Simulation summary

Q: What does HSE06 give for a Se atom occupying an O lattice site in zircon-type scandium vanadate (1 in every 24 substituted)?
A: The unit-cell edge length a is 6.862 Å, the lattice parameter c is 6.237 Å, the avg. dopant–NN distance is 2.183 Å and the relative change in volume per atom is 4.698 %.

Task: estimate the r2SCAN result for V$_{10}$Si$_{6}$C (P$\bar{3}$1m).
Answer: unit-cell edge length a 7.098 Å and lattice parameter c 4.794 Å

Q: What does r2SCAN give for AgInHfS$_{4}$ (Imma)?
A: The unit-cell edge length a is 7.496 Å, the lattice constant b is 7.608 Å and the lattice parameter c is 11.04 Å.

Q: What does r2SCAN give for RhPt$_{3}$ (I4/mmm)?
A: The unit-cell edge length a is 3.904 Å, the lattice parameter c is 7.821 Å, the D$_{calc}$ is 19.18 g/cm³, the average nearest-neighbor distance ⟨d$_{NN}$⟩ is 2.760 Å and the minimum interatomic distance is 2.760 Å.

Task: estimate the r2SCAN result for Hg$_{5}$SeTe$_{4}$ (Cm).
Answer: unit-cell edge length a 7.962 Å, lattice constant b 4.598 Å, lattice parameter c 18.93 Å, D$_{calc}$ 7.709 g/cm³, average nearest-neighbor distance ⟨d$_{NN}$⟩ 2.794 Å and angle between the a and c axes of the conventional cell 98.12 °

Q: What does r2SCAN+D3(BJ) give for a Bi atom occupying a Mo lattice site (site 2 of 3) in WMo$_{3}$S$_{7}$Te (Pm) (1 in every 12 substituted)?
A: The unit-cell edge length a is 5.640 Å, the lattice constant b is 3.270 Å, the lattice parameter c is 12.65 Å, the mean distance between the dopant and its 6 nearest neighbours is 2.711 Å and the relative change in volume per atom is 2.846 %.

Q: What does r2SCAN give for a P atom occupying a N lattice site (site 2 of 8) in In$_{3}$GaAl$_{4}$N$_{8}$ (P3m1) (1 in every 32 substituted)?
A: The unit-cell edge length a is 3.294 Å, the lattice parameter c is 21.52 Å, the mean distance between the dopant and its 4 nearest neighbours is 2.275 Å and the relative change in volume per atom is 1.914 %.

Task: estimate the r2SCAN result for a Li atom occupying a vanadium lattice site in MgV$_{2}$O$_{4}$ (I4$_{1}$/amd) (1 in every 8 substituted).
Answer: unit-cell edge length a 5.859 Å, lattice parameter c 8.497 Å, mean distance between the dopant and its 6 nearest neighbours 2.104 Å and relative change in volume per atom -0.778 %

Q: What does r2SCAN give for Ge$_{7}$C (Pm)?
A: The unit-cell edge length a is 6.288 Å, the lattice constant b is 3.804 Å and the lattice parameter c is 6.624 Å.

Task: estimate the r2SCAN result for an As atom occupying a Te lattice site (site 6 of 6) in Cd$_{3}$HgZn$_{2}$Te$_{6}$ (P3m1) (x_As = 16.7%).
Answer: unit-cell edge length a 4.444 Å, lattice parameter c 22.20 Å, mean distance between the dopant and its 4 nearest neighbours 2.628 Å and relative change in volume per atom -4.155 %

Task: estimate the r2SCAN result for Ba$_{3}$ScTi$_{2}$O$_{9}$ (P$\bar{3}$m1).
Answer: unit-cell edge length a 5.736 Å and lattice parameter c 7.038 Å

Q: What does r2SCAN give for a P atom occupying a N lattice site in NbCrN (P4/nmm) (1 in every 8 substituted)?
A: The unit-cell edge length a is 3.056 Å, the lattice parameter c is 7.482 Å, the mean distance between the dopant and its 6 nearest neighbours is 2.339 Å and the relative change in volume per atom is 4.875 %.

Task: estimate the r2SCAN result for Na substituting for Si in Cr3Si (Pm-3n) (1 in 8).
Answer: unit-cell edge length a 4.501 Å, mean distance between the dopant and its 12 nearest neighbours 2.581 Å and relative change in volume per atom 1.456 %

Task: estimate the r2SCAN result for Ba$_{2}$Mg$_{6}$Sn$_{3}$ (P31m).
Answer: unit-cell edge length a 8.840 Å and lattice parameter c 4.837 Å

Q: What does HSE06 give for a Cu atom occupying a Ge lattice site (5-fold site) in orthorhombic CaGe$_{2}$O$_{5}$ (1 in every 8 substituted)?
A: The unit-cell edge length a is 7.462 Å, the lattice constant b is 8.298 Å, the lattice parameter c is 5.717 Å, the mean distance between the dopant and its 5 nearest neighbours is 1.952 Å and the relative change in volume per atom is 1.873 %.

Q: What does r2SCAN+D3(BJ) give for SbNbSe$_{4}$ (C2/m)?
A: The unit-cell edge length a is 13.54 Å, the lattice constant b is 7.413 Å, the lattice parameter c is 6.569 Å, the D$_{calc}$ is 5.700 g/cm³, the average nearest-neighbor distance ⟨d$_{NN}$⟩ is 2.609 Å and the angle between the a and c axes of the conventional cell is 110.4 °.

Q: What does r2SCAN give for cesium nitrite (CsNO$_{2}$) (P3$_{1}$21)?
A: The unit-cell edge length a is 5.930 Å and the lattice parameter c is 7.909 Å.
Experiment gives CsNO2 (P3121) a = 5.867, c = 7.83 Å (neutron powder diffraction).

Q: What does HSE06 give for a S atom occupying a Te lattice site in Fr$_{2}$CdTe$_{2}$ (Ibam) (1 in every 12 substituted)?
A: The unit-cell edge length a is 8.106 Å, the lattice constant b is 15.63 Å, the lattice parameter c is 7.490 Å, the mean distance between the dopant and its 2 nearest neighbours is 2.579 Å and the relative change in volume per atom is -1.887 %.

Task: estimate the r2SCAN result for Ca$_{3}$SiO (Imma).
Answer: unit-cell edge length a 6.635 Å, lattice constant b 9.389 Å and lattice parameter c 6.659 Å
Experimentally, Ca3SiO (Imma) has a = 6.668, b = 9.43, c = 6.668 Å (single crystal, 295 K, single-crystal XRD, on the paper's own axes).

Task: estimate the r2SCAN result for SrW$_{4}$O$_{12}$ (Im$\bar{3}$m).
Answer: unit-cell edge length a 7.680 Å

Task: estimate the r2SCAN result for a Si atom occupying a Ge lattice site (next to 6 Os and 3 Sc) in ScOsGe (P$\bar{6}$2m) (1 in every 9 substituted).
Answer: unit-cell edge length a 6.958 Å, lattice parameter c 3.423 Å, mean distance between the dopant and its 9 nearest neighbours 2.534 Å and relative change in volume per atom -0.694 %

Task: estimate the PBEsol result for La$_{2}$Au$_{4}$CuGa$_{3}$ (P$\bar{4}$m2).
Answer: unit-cell edge length a 4.437 Å and lattice parameter c 10.19 Å

Task: estimate the PBEsol result for a Sr atom occupying a Zr lattice site in monoclinic zirconia (P2$_{1}$/c) (1 in every 8 substituted).
Answer: unit-cell edge length a 5.238 Å, lattice constant b 5.260 Å, lattice parameter c 5.409 Å, mean distance between the dopant and its 7 nearest neighbours 2.442 Å and relative change in volume per atom 5.399 %

Task: estimate the PBEsol result for a Mg atom occupying an In lattice site (site 1 of 2) in indium antimonide-IV (Cmcm) (1 in every 12 substituted).
Answer: unit-cell edge length a 6.016 Å, lattice constant b 6.152 Å, lattice parameter c 17.47 Å, mean distance between the dopant and its 8 nearest neighbours 3.161 Å and relative change in volume per atom -1.123 %

Task: estimate the HSE06 result for KRbMnF$_{5}$ (Pmmm) (remark: doubtful: two programs disagree under PBEsol).
Answer: unit-cell edge length a 4.148 Å

Q: What does r2SCAN+D3(BJ) give for Mo2 S1 Se7 Ti1 W1 (No. 1) (close dopant pair)?
A: The unit-cell edge length a is 6.630 Å, the lattice constant b is 6.665 Å, the lattice parameter c is 13.21 Å and the minimum distance between the two sulfur atoms is 3.082 Å.

Task: estimate the r2SCAN result for an Ir atom occupying a Pt lattice site in CaYPt$_{2}$ (Fm$\bar{3}$m) (1 in every 16 substituted).
Answer: unit-cell edge length a 6.923 Å, mean distance between the dopant and its 8 nearest neighbours 2.971 Å and relative change in volume per atom -0.276 %

Task: estimate the HSE06 result for K$_{2}$LiGaF$_{6}$ (Fm$\bar{3}$m).
Answer: unit-cell edge length a 8.004 Å
Experimentally, it has a = 7.97 Å (powder X-ray diffraction).

Task: estimate the r2SCAN result for a Cs atom occupying a Ra lattice site (5-fold site) in Ra$_{2}$CaBi$_{2}$ (Cc) (1 in every 12 substituted).
Answer: unit-cell edge length a 5.283 Å, lattice constant b 19.94 Å, lattice parameter c 9.059 Å, mean distance between the dopant and its 5 nearest neighbours 3.943 Å and relative change in volume per atom 1.051 %

Q: What does r2SCAN give for C substituting for N in MgCoNi2N (P2/m) (1 in 6)?
A: The unit-cell edge length a is 3.739 Å, the lattice constant b is 3.809 Å, the lattice parameter c is 3.808 Å, the mean distance between the dopant and its 6 nearest neighbours is 1.897 Å and the relative change in volume per atom is 0.192 %.

Task: estimate the r2SCAN+D3(BJ) result for titanium ditelluride (TiTe$_{2}$) (P6$_{3}$mc).
Answer: unit-cell edge length a 3.762 Å and lattice parameter c 13.46 Å

Q: What does r2SCAN give for a S atom occupying a P lattice site (4-fold site) in Sr$_{2}$MnPt$_{7}$P$_{3}$ (F222) (1 in every 6 substituted)?
A: The unit-cell edge length a is 5.792 Å, the lattice constant b is 5.802 Å, the lattice parameter c is 27.10 Å, the mean distance between the dopant and its 4 nearest neighbours is 2.436 Å and the relative change in volume per atom is 0.372 %.